First-principles data

Q: What does GGA-PBEsol give for Sn$_6$GeC$_5$ (space group P3m1)?
A: The volume per atom is 17.9 Å³ per atom.

Task: estimate the DFT-LDA result for LaSiO (space group R$\bar{3}$m).
Answer: volume per atom 19.3 Å³ per atom

Task: estimate the r²SCAN result for FePt (space group R$\bar{3}$m).
Answer: volume per atom 14.0 Å³ per atom
Experimentally, FePt (P4/mmm) has a volume of 13.80 Å³/atom (diffraction).

Q: What does r²SCAN give for rock-salt ZnS (space group Fm$\bar{3}$m)?
A: The volume per atom is 16.2 Å³ per atom.
In the lab, ZnS (8-layer polytype, P63mc) shows a volume of 19.71 Å³/atom (diffraction).

Q: What does EAM (force field) give for Ti2PtAl3 (space group Cmmm) (remark: doubtful: it relaxed to a cell whose proportions differ from the given one's by over 8%)?
A: The volume per atom is 16.5 Å³ per atom.

Q: What does PBEsol+U give for Cd$_2$CuC$_{10}$N$_4$O$_8$H$_{14}$Cl$_4$ (space group P$\bar{1}$)?
A: The volume per atom is 12.1 Å³ per atom.
In experiments on it, the volume is 12.39 Å³/atom (190 K, diffraction).

Q: What does CHGNet 0.3.0 (machine-learned potential) give for La$_2$Zr$_2$O$_7$ pyrochlore (-2% biaxial strain in the (001) plane)?
A: The volume per atom is 14.4 Å³ per atom.
Experiment gives unstrained La2Zr2O7 (Fd-3m) a volume of 14.35 Å³/atom (diffraction).

Task: estimate the HSE06+D3 result for P (space group R-3m) (at 2 GPa).
Answer: volume per atom 22.5 Å³ per atom
In experiments on P (Cmce) at ambient pressure, the volume is 19.03 Å³/atom (293 K, diffraction).

Task: estimate the GGA-PBEsol result for Pd$_2$Co$_3$In$_2$ (space group C2/m).
Answer: volume per atom 14.4 Å³ per atom

Q: What does GGA-PBEsol give for In3GaPSb3 (space group Pm)?
A: The volume per atom is 30.5 Å³ per atom.

Task: estimate the rev-vdW-DF2 result for PS$_2$ (space group P4$_2$nm).
Answer: volume per atom 28.3 Å³ per atom

Task: estimate the r²SCAN result for ZrNbC (space group P$\bar{3}$m1) (at 5 GPa).
Answer: volume per atom 15.2 Å³ per atom

Task: estimate the PET-OMAD-S (machine-learned potential) result for Ge$_3$Si$_4$C$_3$ (space group Cm) (+0.5% biaxial strain in the (100) plane).
Answer: volume per atom 14.2 Å³ per atom

Q: What does GGA-PBEsol give for HfPdSb (space group P$\bar{6}$2m) (+1% biaxial strain in the (0001) plane)?
A: The volume per atom is 19.1 Å³ per atom.

Q: What does r²SCAN give for Ag$_3$CuS$_2$ (space group I4$_1$/a) (+0.8% biaxial strain in the (001) plane)?
A: The volume per atom is 19.4 Å³ per atom.
In the lab, unstrained Ag3CuS2 (I41/amd) shows a volume of 18.41 Å³/atom (diffraction).

Task: estimate the r²SCAN result for Ti6W5Co (space group Immm).
Answer: volume per atom 15.5 Å³ per atom

Q: What does GFN1-xTB (tight binding) give for rock-salt InN (-1.6% biaxial strain in the (001) plane)?
A: The volume per atom is 14.0 Å³ per atom.
As measured, unstrained InN (P63mc) has a volume of 15.39 Å³/atom (diffraction).

Q: What does rVV10 give for C2Cl6Zn (space group P21/c) (at 2 GPa)?
A: The volume per atom is 21.4 Å³ per atom.

Task: estimate the HSE result for Pb$_2$FeNbO$_6$ (space group Fm$\bar{3}$m) (+1.6% uniaxial strain along [110]) (remark: not the ground state).
Answer: volume per atom 12.8 Å³ per atom

Task: estimate the GGA-PBEsol result for La3Ru2Al3 (space group C2/m).
Answer: volume per atom 22.9 Å³ per atom

Task: estimate the SOGGA result for Cu$_4$SnO$_5$ (space group I4/m).
Answer: volume per atom 10.5 Å³ per atom

Task: estimate the GGA-PBEsol result for SrCuSF (space group P4/nmm) (-3.6% uniaxial strain along [001]).
Answer: volume per atom 16.1 Å³ per atom
Measurements on unstrained SrCuSF (P4/nmm) find a volume of 16.94 Å³/atom (diffraction).

Q: What does r²SCAN give for V$_4$CrSe$_4$ (space group I4/m)?
A: The volume per atom is 17.1 Å³ per atom.

Task: estimate the r²SCAN+D3(BJ) result for Sb$_3$S$_4$ (space group R$\bar{3}$m).
Answer: volume per atom 24.2 Å³ per atom

Q: What does rVV10 give for C$_5$BCl$_2$MnO$_5$ (space group Fdd2)?
A: The volume per atom is 16.5 Å³ per atom.
Measurements on C5BCl2MnO5 (Fdd2) find a volume of 17.30 Å³/atom (173 K, diffraction).

Q: What does SevenNet-l3i5 (machine-learned potential) give for PbBe$_2$ZnSe$_4$ (space group Pm)?
A: The volume per atom is 23.4 Å³ per atom.

Q: What does r²SCAN give for RbReF$_6$ (space group R$\bar{3}$m)?
A: The volume per atom is 16.3 Å³ per atom.

Task: estimate the GGA-PBEsol result for In3BP4 (space group R-3m) (at 6 GPa).
Answer: volume per atom 16.6 Å³ per atom

Task: estimate the GGA-PBEsol result for ordered In$_{0.5}$Al$_{0.5}$P$_{0.5}$As$_{0.5}$ (space group P3m1).
Answer: volume per atom 24.1 Å³ per atom

Q: What does rev-vdW-DF2 give for HgF (space group P6$_3$mc)?
A: The volume per atom is 17.6 Å³ per atom.
In experiments on HgF (I4/mmm), the volume is 18.25 Å³/atom (diffraction).

Task: estimate the r²SCAN result for KLaZrSnO6 (space group I-4) (-1% biaxial strain in the (110) plane).
Answer: volume per atom 13.4 Å³ per atom

Task: estimate the r²SCAN result for VCrPt6 (space group P4/mmm) (+0.75% biaxial strain in the (001) plane).
Answer: volume per atom 14.9 Å³ per atom